Task: estimate the r²SCAN result for Rb4CuAgP2 (C2/m, monoclinic) (C2/m chemical order, 33% hetero-pairs).
Answer: ΔE relative to the C2/m ordered structure (100% unlike pairs) 1.379 meV/atom

Task: estimate the MACE-MPA-0 (machine-learned potential) result for Pt5Ni3 (Cmmm, orthorhombic).
Answer: modulus of rigidity (Hill average) 77.65 GPa, E_VRH 209.3 GPa, Poisson's ratio νH in the Hill approximation 0.348, polycrystalline longitudinal sound velocity 4.429 km s⁻¹, isotropic aggregate VS 2.138 km s⁻¹ and elastic Debye temperature θD 296.4 K

Q: What does GGA-PBEsol give for Co (Fm-3m) (-3% uniaxial strain along [001], other dimensions held) (remark: doubtful)?
A: The strain energy is 9.786 meV/atom.

Task: estimate the HSE result for BePbPSb (Cc, monoclinic).
Answer: calculated band gap Eg 0.00 eV

Task: estimate the DFT-LDA result for TaGeNi12Ga2 (I4/mmm, tetragonal) (biaxially strained by -4.5% in the (001) plane).
Answer: DOS within ~0.4 eV of EF 0.748 states/eV per atom

Task: estimate the r²SCAN result for Li2V2Se3S (P3m1, trigonal).
Answer: lowest zone-center optical phonon frequency (negative if imaginary) 53.11 cm⁻¹

Task: estimate the GGA-PBEsol result for Pt3CuZn4 (Cmcm, orthorhombic).
Answer: formation energy per atom -0.46 eV atom⁻¹

Q: What does r²SCAN give for Sr4Ni3PdIn4 (Pm, monoclinic) (biaxially strained by +1% in the (010) plane)?
A: The unit-cell parameter a is 7.602 Å, the unit-cell parameter b is 4.458 Å, the unit cell dimension c is 8.463 Å, the mass density is 6.323 g/cm³, the nearest-neighbor distance averaged over all atoms is 2.873 Å and the distance from indium to the closest atom in its first coordination shell is 2.711 Å.

Experiment gives Co4N (Pm-3m) an ordered moment of 1.43 μB (film, for Co, 300 K, XMCD).
Task: estimate the GAM result for antiperovskite Co4N (biaxially strained by +0.75% in the (001) plane).
Answer: DOS within ~0.2 eV of EF 1.326 states/eV per atom, degree of spin polarisation around EF -87.66 %, largest on-site spin moment 2.024 μB, strain energy 1.273 meV/atom and mean in-plane stress (negative in compression) 2.851 GPa

Task: estimate the Vashishta (force field) result for 36H-SiC (P3m1) (+2.25% shear strain between [0001] and [11-20]).
Answer: strain energy 2.043 meV/atom and tangential stress 2.757 GPa

Q: What does GGA-PBEsol give for Mo3IrPtAl3 (P3) (P3 order with 58% unlike pairs)?
A: The mean atomic volume is 14.9 Å³ per atom.

Q: What does GW (G0W0 from HSE06) give for W2MoSe6 (P-6m2, hexagonal) (biaxially strained by -0.75% in the (0001) plane)?
A: The calculated band gap Eg is 1.62 eV.

Task: estimate the DFT-LDA result for MnPd2Ga (I4/mmm).
Answer: DOS within ~0.2 eV of EF 0.394 states/eV per atom, mean carrier speed at the Fermi energy 4.486 10⁵ m/s, degree of spin polarisation around EF -22.97 %, largest on-site spin moment 3.414 μB, magnetocrystalline anisotropy energy (positive for an easy axis) -0.164 meV/atom and magnetocrystalline anisotropy energy density (positive for an easy axis) -1.931 MJ/m³

Task: estimate the DFT-LDA result for MgPd4O8 (R-3m, rhombohedral) (shear strain of +2.4% between the [11-20] and [1-100] directions) (remark: doubtful: the cells may differ in a second way, such as a distortion that only some of them made, so their differences needn't come from the stated change).
Answer: DOS within ~0.4 eV of EF 0.519 states/eV per atom

Task: estimate the r2SCAN+rVV10 result for C12H36Cl12O6S6Tc3 (P-1, triclinic).
Answer: mean atomic volume 13.2 Å³ per atom

Q: What does r²SCAN give for SrCaRu2O6 (C2/m, monoclinic)?
A: The mass density is 6.126 g/cm³, the nearest-neighbor distance averaged over all atoms is 2.076 Å, the unit-cell parameter a is 9.885 Å, the unit-cell parameter b is 3.181 Å, the lattice parameter β (conventional cell) is 90.19 degrees and the mean bond length between the Ru site and its 6 nearest neighbours is 2.003 Å.